DFT results

Zr4IrGa (I422) / HSE12s / calculated energy band gap: 0.00 eV
BaCaZn2Cd2 (P-3m1) / r2SCAN / lowest optical-branch frequency at the BZ center (negative for an imaginary mode): 57.04 cm^-1
CuZnBi (Cmcm) / rVV10 / bulk modulus: 46 GPa
NiAs-type AlAs (P63/mmc) / M06-SX / atomic volume: 17.6 A^3/atom; vs lab value: AlAs (F-43m): volume 22.67 Å³/atom (diffraction)